DFT results

When InSbSTe2 in Pm is calculated with DFT (LDA) (remark: doubtful: it includes the strain energy of another functional's geometry), the enthalpy of formation is -0.26 eV atom⁻¹.
When a neutral O-site vacancy in Ba2ScBiO6 in R-3 (30-atom host supercell, chemical potentials taken from the elemental phases) is calculated with DFT (r2SCAN) (remark: doubtful: it includes the strain energy of another functional's geometry), the formation energy E_f is 2.50 eV.
We ran r2SCAN+D3(BJ) on the (001) facet of LiAlSi2O6 in C2/c (thickness t = 9.8 Å) and found that its electron affinity is 2.61 eV.
When neutral Li in an interstitial position in InB4Sb5 in Cm (30-atom host supercell, chemical potentials taken from the elemental phases) is calculated with DFT-PBEsol, the formation energy E_f is 0.33 eV.
We ran DFT (r2SCAN) on substitutional Al on the Ni site (6-fold site) in ScNi5 in P6/mmm (with 3.33% aluminum) and found that its density of electronic states g(E) within roughly 0.4 eV on either side of the Fermi level is 0.878 states/eV per atom, its spin polarization near EF is -40.20 % and its largest local magnetic moment (spin contribution) is 0.437 μB.
When the (11-20) facet of Ag3Cu in R-3m (thickness t = 12.7 Å) is calculated with DFT-PBEsol, the E_surf is 1.22 J m-2.
When the (010) facet of Ge3SSeTe in Cm (thickness t = 4.0 Å) is calculated with DFT (LDA), the calculated direct band gap is 1.008 eV.
When the (110) surface of RbAg3Te2 in C2/m (8.7 Å film) is calculated with hybrid DFT (HSE06) (remark: doubtful: it includes the strain energy of another functional's geometry), the E_surf is 0.23 J m-2.
We ran HISS on neutral interstitial Sc in ScMnAsO in P4/nmm (32-atom supercell) and found that its largest local magnetic moment (spin contribution) is 4.249 μB.
When MgTi2O5 in C2/c is calculated with r2SCAN50, the calculated max. energy gap near EF is 7.896 eV and the calculated E_gap (HOMO-LUMO) is 7.896 eV. As measured, MgTi2O5 (alloy, Cmcm) has a band gap of 3.4 eV.
We ran DFT (LDA) on neutral O in an interstitial position in Cs3IrF6 in C2/m (30-atom supercell) and found that its net spin magnetisation per cell is 1.988 μB.
When a freestanding sheet of NbTe3 in Cmcm (1-layer-thick film) is calculated with r2SCAN+D3(BJ), the work function Φ is 4.95 eV.
We ran DFT (r2SCAN) on Li2MgIrO4 in P2/m and found that its lattice parameter a is 5.046 Å, its b-axis length is 3.062 Å and its lattice constant c is 5.079 Å.
When NbW3Al2N6 in R3 is calculated with DFT (r2SCAN), the enthalpy of formation is -0.67 eV atom⁻¹.
When Co3Zn in P-6m2 is calculated with DFT-PBEsol, the elastic tensor component C13 is 105.5 GPa, the elastic tensor component C33 is 355.6 GPa, the elastic tensor component C44 is 86.61 GPa, the largest local magnetic moment (spin contribution) is 1.571 μB and the isotropic Poisson ratio (VRH) is 0.334.
We ran hybrid DFT (HSE06) on the (11-20) facet of RbAlSbH in R3m (thickness t = 4.4 Å) and found that its electron affinity is 1.74 eV.